DFT results

We ran r2SCAN + spin-orbit coupling on Bi₂Ge₃S₆ (R3m, No. 160) (remark: The undoped crystal's own electrons and holes change the coefficient by 10 μV/K or more up to 10²¹ per cm³ at 300 K, up to 10²¹ at 600 K and up to 10²¹ at 900 K, and the second set's often at heavier doping and lower temperature too. Those values, of which some even have their sign reversed, hang on the overlap, and on giving electrons and holes the same relaxation time. r2SCAN can close a real gap. HSE06 gives these bands no gap) and found that its intrinsic S_aa(300 K) is -16 μV K⁻¹, its intrinsic S_aa(600 K) is -25 μV K⁻¹ and its intrinsic S_aa(900 K) is -28 μV K⁻¹.
We ran r2SCAN and r2SCAN+rVV10 on r-boron nitride and found that its electronic contribution to the dielectric constant is 3.89, its ε_ionic is 1.35, its refr. index is 1.97, its refractive index anisotropy (Δn) is 0.485, its sub-gap reflectivity R is 0.107 and its electronic polarisability is 2.06 Å³ per formula unit. When BN (F-43m) is measured, the electronic permittivity is 4.5. When BN (cubic, F-43m) is measured, the refractive index is 2.097 (at 712.5 nm, 300 K). When BN (hexagonal layered (hBN), P63/mmc) is measured, the size of the birefringence is 0.9 (single crystal, at 250 nm, optically negative, imaging spectroscopic ellipsometry).
When Mg₃₁O₃₂Zn (Pm-3m, No. 221) is calculated with r²SCAN, the ω_LO,max is 715 cm^-1.
We ran r²SCAN on Mo 3d core electrons in molybdic anhydride-II (P2₁/m, No. 11) (reference: molybdenum, in space group 229) and found that its core-level binding energy referenced to the VBM is 230.09 eV, its core-level shift (CLS) is 2.19 eV, its initial-state shift is 0.50 eV and its final-state contribution to the core-level shift is 1.69 eV.
We ran HSE06 + spin-orbit coupling on conduction electrons in BLa₃O₉W (P6₃, No. 173) and found that its thermopower at 900 K for a doping level of 1e+18 cm⁻³ is -756 μV K⁻¹, its thermopower at 900 K for a doping level of 1e+19 cm⁻³ is -557 μV K⁻¹, its thermopower at 900 K for a doping level of 1e+20 cm⁻³ is -358 μV K⁻¹ and its thermopower at 900 K for a doping level of 1e+21 cm⁻³ is -158 μV K⁻¹.
When BaCu₂Pt₃ (P6/mmm, No. 191) is calculated with PBEsol + spin-orbit coupling, the λ_e-ph is 0.24, the share of the total EPC constant due to the three lowest-frequency phonon branches is 29 %, the superconducting T_c is 0.00 K, the superconducting Tc from anisotropic theory is 0.00 K, the phonon-enhanced Sommerfeld coefficient is 8.2 mJ/(K² mol of formula units) and the Fermi-level density of states g(E_F) summed over spin is 0.47 per eV per atom.
When NaNiH3 (Pm-3m) (at 600 K) is calculated with r²SCAN, the cubic anharmonic force as a percentage of the harmonic force at classical thermal displacements is 29, the 4ph percentage of the scattering rate of heat-carrying modes is 22 and the coherences' conductivity κ_C as a percentage of total lattice thermal conductivity is 2.
When AuCaSn (Imm2, No. 44) is calculated with r²SCAN, the intrinsic resistivity at 300 K is 35 micro-ohm cm.
When CrGeO₆Sb (P4₂nm, No. 102) (at a temperature of 300 K) is calculated with r2SCAN+U, the phonon frequency at which cumulative κ_lat reaches 50% of the total is 97 cm^-1 and the phonon frequency at which cumulative κ_lat reaches 90% of the total is 221 cm^-1.
When scheelite-type lutetium vanadate is calculated with HSE, the electronic contribution to the dielectric constant is 4.48, the refr. index is 2.12, the refractive index anisotropy (Δn) is 0.098, the sub-gap reflectivity R is 0.128 and the electronic polarisability is 8.70 Å³ per formula unit.
When Ti3O3N2 (Cm) is calculated with r²SCAN (remark: signs depend on the cell's orientation), the piezoelectric charge coefficient d31 is 0.1 pC/N, the piezoelectric charge coefficient d32 is 1.3 pC/N, the piezoelectric charge coefficient d33 is 2.9 pC/N and the piezoelectric charge coefficient d35 is 4.7 pC/N.
When Bi3O3S (R-3) is calculated with r2SCAN + spin-orbit coupling (remark: The undoped crystal's own electrons and holes change the coefficient by 10 μV/K or more up to 10²¹ per cm³ at 300 K, up to 10²¹ at 600 K and up to 10²¹ at 900 K, and the second set's often at heavier doping and lower temperature too. Those values hang on the overlap, and on giving electrons and holes the same relaxation time. r2SCAN can close a real gap. HSE06 gives these bands no gap), the intrinsic S_aa(300 K) is -12 μV K⁻¹, the intrinsic S_aa(600 K) is -19 μV K⁻¹, the intrinsic S_aa(900 K) is -19 μV K⁻¹, the intrinsic c-axis thermopower at room temperature is 58 μV K⁻¹, the intrinsic c-axis thermopower at 600 K is 72 μV K⁻¹ and the intrinsic c-axis thermopower at 900 K is 76 μV K⁻¹.